Simulation summary

With r²SCAN+D3(BJ), we obtain for HfSnS2Te2 in P-3m1 (+2% biaxial strain in the (0001) plane) a cell volume per atom of 27.0 Å3/atom. Calculations on BiNiO3 in R3m with CHGNet 0.3.0 (machine-learned potential) yield a cell volume per atom of 12.3 Å3/atom. Calculations on Cs4CdZnGe2 in C2/m ((001) plane strained biaxially by -1.5%) with GGA-PBEsol yield a cell volume per atom of 37.6 Å3/atom. With SevenNet-0 (machine-learned potential), we obtain for La2Si2O7 in C2/m a cell volume per atom of 15.0 Å3/atom. When La2Si2O7 (P-1) is measured, the volume is 13.17 Å³/atom (diffraction). Calculations on Sr2Cu2BiSb in P-4m2 with SevenNet-0 (machine-learned potential) yield a cell volume per atom of 27.6 Å3/atom. With GGA-PBEsol, we obtain for Mn3Fe4Co in P2/m (pressurized to 20 GPa) a cell volume per atom of 10.0 Å3/atom. Calculations on Ti2CoRuGe2 in Pmc21 with GGA-PBEsol yield a cell volume per atom of 14.1 Å3/atom. With SevenNet-0 (machine-learned potential), we obtain for Hf2O3 in C2/m a cell volume per atom of 12.6 Å3/atom. Calculations on TiTa2NbS8 in P2/m with r²SCAN+D3(BJ)-ATM yield a cell volume per atom of 19.5 Å3/atom. With EAM (force field), we obtain for Ag2Al in Pmmn (-1% biaxial strain in the (001) plane) a cell volume per atom of 16.6 Å3/atom. Calculations on Ba2GaO3Br in P4/nmm (pressurized to 9 GPa) with GGA-PBEsol yield a cell volume per atom of 16.4 Å3/atom. With r²SCAN+rVV10, we obtain for Ga3PAs2 in I-4m2 a cell volume per atom of 21.7 Å3/atom.